Computed values

In experiments on LaCrSb3 (Pbcm), the ordered moment is 1.91 μB (single crystal, for Cr, 10 K, neutron diffraction). At the r2SCAN+rVV10 level, LaCrSb3 (Pbcm) shows a maximum sphere-projected spin moment of 3.17 μ_B and an energy by which the best altermagnetic configuration is favored over the best non-altermagnetic one of -55 meV per magnetic atom. According to r2SCAN+U, CrO(PO4) (Cc) has a maximum sphere-projected spin moment of 0.82 μ_B and an energy by which the best altermagnetic configuration is favored over the best non-altermagnetic one of -3.8 meV per magnetic atom. According to r2SCAN+U+rVV10, Rb3Fe2Cl8 (C2/m) has a maximum sphere-projected spin moment of 3.72 μ_B. According to r2SCAN+U, Ba4Mn3CmO12 (No. 12) has a maximum sphere-projected spin moment of 5.44 μ_B.